Calculated properties

We ran SevenNet-l3i5 (machine-learned potential) on Nb₂V₂GeSi in P4mm (remark: without LO-TO splitting) and found that its top zone-centre optical mode is 392 cm^-1.

When Al₆Se₅S in Cm is calculated with r²SCAN+D3(BJ), the formation energy from the elements is -0.85 eV per atom.

When ScAlN₂ in P-6m2 is calculated with MACE-MPA-0 (machine-learned potential), the formation energy from the elements is -1.47 eV per atom.

We ran GW (G₀W₀@PBE) on Li₃NbS₄ in P-43m (+2.25% equibiaxial strain in (001), other strain components zero) and found that its calculated E_g (direct) is 5.403 eV.

When Al4SbP3 in P-43m is calculated with GW (G₀W₀@PBE), the calculated E_g (direct) is 1.150 eV.

When Zr₇N₄O₈ in P-1 is calculated with DFT (PBE), the cell volume per atom is 12.5 A^3/atom.

When wurtzite cadmium(II) selenide in P6₃mc (-2% uniaxial deformation along [0001]) is calculated with bond-order (force field), the cell volume per atom is 27.4 A^3/atom. Measurements on unstrained CdSe (P63mc) find a volume of 28.05 Å³/atom (diffraction).

When high quartz (silicon(IV) oxide) (+3% equibiaxial strain in (10-10), other strain components zero) is calculated with DFT (PBEsol) (remark: without LO-TO splitting), the top zone-centre optical mode is 1120 cm^-1. Experiment gives unstrained SiO2 (P42/mnm) a highest zone-centre phonon of 966.2 cm⁻¹ (Raman).

We ran RPBE on InGaN₂ in P3m1 and found that its cell volume per atom is 14.3 A^3/atom.

We ran vdW-DF-cx on NbSbBr in P3m1 (+1% biaxial strain in the (0001) plane, other dimensions held) and found that its average DOS within approximately ±0.2 eV of the Fermi level is 0.800 states/eV per atom, its average v_F is 3.189 10⁵ m/s, its elastic strain energy is 2.612 meV atom⁻¹ and its average in-plane stress (tensile positive) is 1.477 GPa.

We ran rev-vdW-DF2 on In₄C₂Ge in R3m and found that its average DOS within approximately ±0.2 eV of the Fermi level is 0.319 states/eV per atom.

When CuNbO₃ in R-3c (+1% (0001) biaxial strain) is calculated with HSE06 hybrid DFT, the calculated energy gap is 1.36 eV. Experiment gives unstrained CuNbO3 (C2/m) a band gap of 1.89 eV (powder, diffuse reflectance).